We ran r2SCAN+rVV10 on Sr2OI2 (Ibam, orthorhombic) and found that its cell volume per atom is 31 Å³ per atom. When it is measured, the volume is 31.09 Å³/atom (173 K, diffraction).

When CsPrCdSe3 (Cmcm) is calculated with r2SCAN+rVV10, the cell volume per atom is 33 Å³ per atom. In the lab, it shows a volume of 32.43 Å³/atom (153 K, diffraction).

When PtK2P2 (Cmcm, orthorhombic) is calculated with GGA-PBE, the E_form is -0.6 eV/atom.

We ran r²SCAN on PtMgGe (F-43m, cubic) and found that its E_form is -0.6 eV/atom.

When ordered Cs0.5Rb0.5At (P4/mmm, tetragonal) is calculated with HSE, the theoretical E_gap is 3.5 eV.

We ran PET-OMat, harmonic (on a structure that the potential relaxed and DFT didn't) on CaCu5-type Co5La and found that its MLIP-predicted lowest ω_opt(Γ) (< 0 if imaginary) is 63 cm-1, its maximum phonon frequency at Γ from a machine-learned interatomic potential (no NAC) is 237 cm-1, its lowest phonon frequency at cell-doubling wavevectors from a machine-learning potential (negative if imaginary) is -65 cm-1, its frequency of the most unstable phonon mode with a machine-learned interatomic potential (negative, or 0 if all modes are stable) is -65 cm-1 and its maximum phonon frequency (machine-learning potential) is 267 cm-1.

When Bi2O3 (Pnma, orthorhombic) is calculated with r2SCAN+rVV10, the cell volume per atom is 17 Å³ per atom. Experiment gives Bi2O3 (P-421c) a volume of 16.91 Å³/atom (diffraction).

When tetragonal Zn2BaAs2 (start: HSE06) is calculated with GW (G₀W₀@HSE06), the theoretical E_gap is 0.6 eV. When it is measured, the band gap is 0.23 eV (tetragonal ThCr2Si2-type (beta), ceramic, four-probe dc conductivity).

When RuFeBa2O6 (R3m, rhombohedral) is calculated with r²SCAN, the net magnetization is 0.0 μB/atom.

When InCd2LiSe4 (I-42m, tetragonal) is calculated with r2SCAN+rVV10, the E_form is -0.9 eV/atom.

When CrMnRb2F6 (P4/mmm, tetragonal) is calculated with r2SCAN+U, the density ρ is 4.29 g cm⁻³ and the decomposition energy ΔEd (compound minus competing phases) is 36 meV atom⁻¹.

When Ba2MnO3 (C2/c) is calculated with r²SCAN, the spin polarisation of the current along its most favourable direction is 0.0 %, the largest altermagnetic band splitting is 0.00 eV, the average AM spin splitting is 0.000 eV and the energy gain of the most stable altermagnetic configuration over the lowest non-altermagnetic one is -2.9 meV per magnetic atom.

We ran r2SCAN+rVV10 on ZnYAsTe (P3m1, trigonal) and found that its density ρ is 5.74 g cm⁻³, its decomposition energy ΔEd (compound minus competing phases) is 99 meV atom⁻¹ and its E_coh per atom is 3.98 eV/atom.

When ThOF2 (Pm) is calculated with r²SCAN, the theoretical Eg^dir is 5.57 eV.

When Ac2Ir2In (C2/c) is calculated with r²SCAN, the theoretical E_gap is 0.0 eV.

We ran r²SCAN on FeGdPO (P4/nmm, tetragonal) and found that its E_form is -2.0 eV/atom.